We ran PBE on Ga5AlAs6 (P3m1) (+1.6% uniaxial strain along [1-100], other dimensions held) and found that its energy relative to the unstrained cell is 2.259 meV/atom and its uniaxial stress, positive in tension is 1.903 GPa. When InAl5N3As3 (No. 156) is calculated with PBE, the density of states within about 0.4 eV of the Fermi level is 0.194 states/eV per atom. We ran PBEsol on Ti3Nb2N5 (Immm) (+2% biaxial strain in the (001) plane, other dimensions held) and found that its density of states within about 0.2 eV of the Fermi level is 0.472 states/eV per atom and its mean in-plane stress, positive in tension is 13.19 GPa. We ran PET-OMat-S (machine-learned potential) on Mo2Ti3N5 (Immm) and found that its energy of formation is -1.15 eV per atom. When tungsten disulfide (WS2) (No. 194) ((0001) biaxial strain, ε = +2.4%) is calculated with optB88-vdW, the volume is 19.2 Å³ per atom. Experiment gives unstrained WS2 (P63/mmc) a volume of 17.68 Å³/atom (diffraction). We ran r²SCAN on Na2Fe2O3F2 (No. 12) and found that its net moment is 0.00 μB per atom. We ran LDA on PdPTe (No. 8) (uniaxially strained by -2% along [100]) and found that its density of states within about 0.2 eV of the Fermi level is 0.445 states/eV per atom, its mean Fermi velocity is 7.422 10⁵ m/s, its energy relative to the unstrained cell is 1.304 meV/atom and its uniaxial stress, positive in tension is -0.926 GPa. When Sr2ZrNbO6 (No. 123) (initial symmetry P4mm) is calculated with PBEsol, the volume is 13.5 Å³ per atom. We ran PBEsol on Co2PAs2Cl (No. 4) (under +2.4% shear between [001] and [010]) (remark: doubtful: the average over energy may be far from the value at the Fermi level itself, and can even change the other way) and found that its density of states within about 0.4 eV of the Fermi level is 0.356 states/eV per atom. We ran PW91+SOC on a sheet of FeSe (-1.5% biaxial strain in its plane) (remark: doubtful) and found that its work function is 4.37 eV. When GaAlO3 (Pmn21) (+0.5% biaxial strain in the (001) plane) is calculated with PBEsol, the lattice constant a is 3.076 Å, the lattice constant b is 4.712 Å, the lattice constant c is 9.873 Å, the density is 3.358 g/cm³, the mean distance to the nearest neighbour is 1.744 Å and the shortest distance from Al to its first shell of neighbours is 1.682 Å. We ran LAK on an atomically thin sheet of Sn2ZrPtS4Se4 (uniaxial strain of +3% in the sheet plane, transverse to the shortest primitive vector) and found that its ionization potential is 6.29 eV.